Formula; Space group; System; Method; Remark; Result; experiment
ilmenite-type lithium metatantalate; R-3, No. 148; -; r2SCAN; -; volume 11.2 Å³/atom; LiTaO3 (R3c): volume = 10.56 Å³/atom (diffraction)
anti-NiAs-type niobium(III) nitride; -; -; PBE; -; "lattice constant a 2.983 Å; lattice constant c 5.562 Å; density 8.286 g/cm³; mean distance to the nearest neighbour 2.213 Å; mean distance from N to its 6 nearest neighbours 2.213 Å"; "a = 2.968, c = 5.535 Å (δ', anti-NiAs type, nominal formula, NbNx); NbN (NaCl type, Fm-3m): density = 8.4 g/cm³"
MgZnHf2O6; R3; -; PBEsol; -; volume 11.4 Å³/atom; -
PtPdSi2; Pmn21, No. 31; -; WC; -; density of states within about 0.4 eV of the Fermi level 0.269 states/eV per atom; -
Bi2Te3 (dibismuth tritelluride); -; Sb dopant on a Te site (Sb_Te) (6-fold site) in a sheet, on 1 of 21 sublattice sites; HSE06; -; electron affinity 5.43 eV; -
Ba3GeO5; I4/mcm, No. 140; neutral Ba vacancy (V_Ba) (8-fold site), 36-atom simulation cell, with respect to the elemental phases; MACE-MPA-0 (machine-learned potential); -; defect formation energy 5.60 eV; -
hcp indium metal; -; substitutional Hg (Hg_In), on 1 of 36 sublattice sites; r2SCAN; -; "lattice constant a 3.325 Å; lattice constant c 5.510 Å; mean distance from the doped site to its 12 nearest neighbours 3.328 Å; change in volume per atom -0.166 %"; -
Cd4ZnTe5; R3m; (11-20) surface, 9.1 Å film; r2SCAN; -; electron affinity 3.65 eV; -
HfTaSe4; P2/m, No. 10; 2D sheet, 2-layer slab; PBEsol; -; work function 4.91 eV; -
Al (aluminium); R-3m, No. 166; (10-11) surface, slab thickness = 17.5 Å; WC; -; work function 4.21 eV; Al (Fm-3m): work function = 4.1 eV (metal in Al-SiO2-Si contact)
zinc blende cadmium(II) telluride; F-43m, No. 216; (110) surface, slab thickness = 11.5 Å; PBEsol; -; surface energy 0.28 J/m2; -
WMoS4; P-3m1; neutral W interstitial, 36-atom cell; PBE0; -; calculated gap between filled and empty levels 0.000 eV; -
Sn4Se5S3; Cm, No. 8; 2D sheet, number of layers: 1; r2SCAN+D3(BJ)-ATM; -; hole mass (harmonic mean over directions) 0.426 m_e; -
Cd4Hg2SeS5; P3m1, No. 156; -; PBEsol; -; energy of formation -0.48 eV/atom; -
Ti2N2ClBr; Pmm2, No. 25; 2D sheet, 3-layer slab; r2SCAN+rVV10; doubtful; electron affinity 5.57 eV; -
ZrRe2; P63/mmc, No. 194; (10-10) surface, slab thickness = 9.2 Å; PBE; -; work function 3.84 eV; -
InGaAlAs3; P3m1; (11-20) surface, 6.2 Å film; PET-OMat-S (machine-learned potential); -; surface energy 0.56 J/m2; -
Ga2AlP3; -; (010)-oriented film, thickness ≈ 12 Å, indexed as {110} in the underlying cubic cell, As substituted for the outermost P; PBE; -; electron affinity 4.16 eV; -
Si2CGe; P3m1, No. 156; -; PET-OMAD-S (machine-learned potential); -; volume 15.0 Å³/atom; -
Hf3ZrAl12; Amm2, No. 38; -; r2SCAN; -; volume 16.9 Å³/atom; -
Sb2Te3 (diantimony tritelluride); R-3m, No. 166; 2D sheet, 2-layer slab; PET-OMat-S+D3(BJ) (machine-learned potential); -; cleavage energy 0.38 J/m2; -
alpha-nickel sulphide; P63/mmc, No. 194; (10-10) surface, slab thickness = 11.8 Å; PBEsol; -; surface energy 0.64 J/m2; -
PdSeS; P21/c, No. 14; -; PET-OMAD-S (machine-learned potential); -; energy of formation -0.30 eV/atom; -
In3PSb2; P3m1; Hg substituting for In (next to 4 Sb), 1 in 12; optB88-vdW; -; density of states within about 0.4 eV of the Fermi level 0.146 states/eV per atom; -
Au2O3; Fdd2; (010) surface, 9.6 Å film; PBEsol; -; "mean distance to the nearest neighbour 1.969 Å; distance between the film's outermost nuclei 8.393 Å; shortest distance between two atoms 1.942 Å"; -
WMoSe4; P-6m2, No. 187; -; rVV10; -; "lattice constant a 3.354 Å; lattice constant c 13.20 Å"; -
CaFCl; P63/mmc, No. 194; -; r2SCAN+rVV10; -; energy of formation -3.52 eV/atom; -
theta-Al2O3; C2/m; (001) surface, 21.9 Å film; PBEsol; -; ionization energy 6.62 eV; -
MgS2; R-3m, No. 166; (11-20) surface, slab thickness = 9.8 Å; rVV10; -; ionization energy 5.11 eV; -
breithauptite (NiSb); P63/mmc; (10-10) surface, 13.7 Å film; r2SCAN; -; calculated band gap 0.00 eV; -
ScTaO4; Cmc21; -; MACE-MPA-0 (machine-learned potential); -; volume 13.0 Å³/atom; -
Zr3CN; -; (0001)-oriented film, thickness ~10 Å, Si replacing the outermost C atoms; PBE; -; work function 5.06 eV; -